- wurtzite SiC, ε_biax = +0.75% in the (11-20) plane: Tersoff (force field) volume 10 Å^3/atom; vs observed: unstrained SiC (P63mc): volume 10.34 Å³/atom (diffraction)
- SnNiLuLi in F-43m: HSE06 volume 17 Å^3/atom
- InZnPtZr in Imm2: PET-OMAD-S (machine-learned potential) volume 18 Å^3/atom
- SnPb2S3 in Immm, ε_biax = +1.5% in the (010) plane: SCAN volume 26 Å^3/atom
- delafossite InAgO2: HSE06 volume 15 Å^3/atom; vs observed: volume 14.63 Å³/atom (diffraction)
- Al2RuMnMg2 in Cmmm: r²SCAN volume 19 Å^3/atom
- Mg4Na2Cs2SbAs3 in I4mm, ε_biax = -2.4% in the (001) plane: WC volume 29 Å^3/atom
- ZrAuPdAl in F-43m: r²SCAN volume 17 Å^3/atom